DFT results

r²SCAN+rVV10 predicts that MnFe3Ni12 (P4/mmm) has a D(E) averaged from about 0.4 eV below to about 0.4 eV above E$_{F}$ of 0.541 states/eV per atom, an electron spin polarization in an energy window around E$_{F}$ of -46.09 % and a largest on-site spin moment of 3.635 μB.
rev-vdW-DF2 predicts that trigonal Mg$_{2}$Al$_{2}$Se$_{5}$ (P-3m1, trigonal) (+1.5% [1-100]/[0001] shear strain) has an effective mass of electrons of 0.17 m_0.
rVV10 predicts that LiTlO (C2/m) has an effective mass of electrons of 0.33 m_0.
PBEsol predicts that BeZnPb2As4 (Ama2) has a theoretical E$_{g}$ of 0.0 eV.
BEEF-vdW predicts that rhombohedral Ir$_{2}$Pt$_{3}$Ni$_{2}$ (R3m, rhombohedral) has a net magnetization of 0.1 μB/atom.
SCAN+rVV10 predicts that tetragonal MnSnGe (I4mm, tetragonal) has an E$_{form}$ of 0.1 eV per atom.
evGW0@r²SCAN gives monoclinic Rb$_{4}$NaLiB$_{2}$P$_{4}$ (Cm, monoclinic) a theoretical E$_{g}$ of 3.2 eV.
BLYP gives PtB2SiO6 (R-3) a theoretical E$_{g}$ of 0.0 eV.
In the lab, Fe0.333Co0.333Ni0.333 (alloy, Fm-3m) shows a saturation moment per atom of 1.702 μB (5 K, SQUID magnetometry). LDA (VWN) gives orthorhombic FeCoNi (Pnma, orthorhombic) a net magnetization of 1.5 μB/atom.
r2SCAN predicts that VPt3Zn2 (P4/mmm) (-1.6% biaxial strain in the (001) plane) has a lattice strain Δd/d$_{0}$ of the (001) planes of 1.782 %.
PBEsol0 gives monoclinic CsK$_{2}$TlCl$_{4}$ (P2/m, monoclinic) (+1.5% biaxial strain parallel to (010)) a strong optical absorption onset E$_{onset}$ at 10 μm⁻¹ of 5.949 eV, a reflectance at 589 nm of 6.100 %, a real part of the complex refractive index at 589 nm of 1.656, an extinction coefficient at 589 nm of 0.000, a real part of the complex refractive index at 193 nm of 2.235 and an extinction coefficient at 193 nm of 0.389.
As measured, TiIr3 (Pm-3m) at ambient pressure has a volume of 14.36 Å³/atom (diffraction). r2SCAN gives Cu3Au-type TiIr$_{3}$ (at 2 gigapascals) a volume per atom of 14 A^3/atom.
LAK gives tetragonal TiNi$_{2}$Ga (P4/mmm, tetragonal) a D(E) averaged from about 0.2 eV below to about 0.2 eV above E$_{F}$ of 0.718 states/eV per atom and a ⟨v$_{F}$⟩ of 2.907 10⁵ m/s.
HSE06 gives rhombohedral CdHg$_{3}$MgTe$_{5}$ (R3m, rhombohedral) (at 6 gigapascals) a theoretical E$_{g}$ of 0.9 eV.
BLYP gives ScHgIn2 (P4/mmm) a theoretical E$_{g}$ of 0.0 eV.
PBEsol predicts that tetragonal Cs$_{2}$MoBr$_{5}$I (I4mm, tetragonal) (-0.75% biaxial strain parallel to (001)) has a net magnetization of 0.2 μB/atom.
r2SCAN gives monoclinic Ge$_{6}$Se$_{5}$Te (C2/m, monoclinic) (at 4 gigapascals) a maximum distance from Ge to its first-shell neighbors of 2.878 angstrom and a relative volume change of -7.991 %.
In the lab, CeRu2As2 (I4/mmm) shows a saturation moment per atom of 0.234 μB (powder, in a saturating field, along c, 2 K, high-field magnetisation along the easy axis). PBEsol predicts that CeRu2As2 (No. 139) has a net magnetization of 0.1 μB/atom.
As measured, MoTe2 (P63/mmc) has a bulk modulus of 39.41 GPa (powder, synchrotron X-ray diffraction in a diamond anvil cell). LDA gives monoclinic MoTe$_{2}$ (molybdenum(IV) telluride) (C2/m, monoclinic) a K$_{0}$ of 44 GPa.
HSE06+D3(BJ) gives monoclinic Hf$_{2}$Sn$_{3}$Se$_{10}$ (C2/m, monoclinic) (+0.75% biaxial strain parallel to (001)) a theoretical smallest valence-to-conduction band gap at the same k-point of 0.859 eV.
mBJ predicts that monoclinic Ag$_{2}$ZnGeSe$_{2}$Te$_{2}$ (C2, monoclinic) has a theoretical E$_{g}$ of 0.5 eV.
TM gives tetragonal Ti$_{2}$ZnGa (P4/mmm, tetragonal) (+2.4% biaxial strain parallel to (001)) a volume per atom of 15 A^3/atom.
r²SCAN+rVV10 gives monoclinic OsS$_{2}$I$_{12}$ (C2/m, monoclinic) (remark: doubtful: the gap is so narrow that the bands may be inverted) an effective mass of electrons of 0.98 m_0.
HSEsol gives tetragonal Ca$_{2}$CoPtN (P4/mmm, tetragonal) (remark: without LO-TO splitting) a highest phonon wavenumber at q = 0 (without LO–TO splitting) of 926 cm⁻¹.
r2SCAN gives orthorhombic Na$_{4}$Si$_{3}$Ge (Pmm2, orthorhombic) (+1% biaxial strain parallel to (010)) an a-axis length of 3.861 angstrom, a lattice parameter b of 4.668 angstrom, a c lattice constant of 10.77 angstrom, a density of 2.129 g/cc, an average distance from each atom to its closest neighbor of 2.736 angstrom and a minimum distance from Na to its nearest neighbors of 3.115 angstrom.
HSE06 predicts that ErPdO2 (R-3m) has a theoretical E$_{g}$ of 0.0 eV.
SevenNet-l3i5 (machine-learned potential) gives NbRu5NiAl5 (I-4m2) (remark: without LO-TO splitting) a highest phonon wavenumber at q = 0 (without LO–TO splitting) of 325 cm⁻¹.
rev-vdW-DF2 predicts that orthorhombic TaWV$_{2}$S$_{8}$ (Pmm2, orthorhombic) (moments aligned ferromagnetically) has a D(E) averaged from about 0.4 eV below to about 0.4 eV above E$_{F}$ of 0.551 states/eV per atom, an electron spin polarization in an energy window around E$_{F}$ of -3.45 % and a largest on-site spin moment of 0.713 μB.
r2SCAN gives GaAl4N2P3 (R3m) (+1.6% biaxial strain in the (10-10) plane, other dimensions held) an average distance from each atom to its closest neighbor of 2.116 angstrom, a minimum distance from N to its nearest neighbors of 1.881 angstrom and a maximum distance from N to its first-shell neighbors of 2.172 angstrom.
HSE06 predicts that tetragonal CsRb$_{3}$Pd$_{2}$H$_{8}$ (P-4, tetragonal) (at 2 gigapascals) has a theoretical smallest valence-to-conduction band gap at the same k-point of 4.308 eV.
PBEsol predicts that CoPd2 (Immm) (spins 90° spiral) has an average distance from each atom to its closest neighbor of 2.620 angstrom.
LDA predicts that orthorhombic CaCu$_{2}$SiSe$_{3}$Te (Ama2, orthorhombic) (remark: doubtful: it includes the strain energy of another functional's geometry) has a total energy with respect to the Cm configuration with 54% unlike-atom pairs of 16.63 meV/atom.